First-principles data

| Formula | Symmetry | Case | Theory | Calculated band gap [eV] | measured |
|---|---|---|---|---|---|
| Cs2CuF6K double perovskite | - | under biaxial strain of -2.4% in the (111) plane, other dimensions fixed | GW (G0W0@HSE06) | 6.61 | - |
| ScNaTe2 (scandium sodium telluride) | P-3m1, #164 | - | HSE06 | 1.48 | ScNaTe2 (R-3m): band gap 1.2 eV (powder, optical absorption) |
| BaIn2Se3Te | C2, #5 | - | rVV10 | 1.64 | - |
| S3Te2Zn5 | C2, #5 | - | HSE06 | 2.47 | - |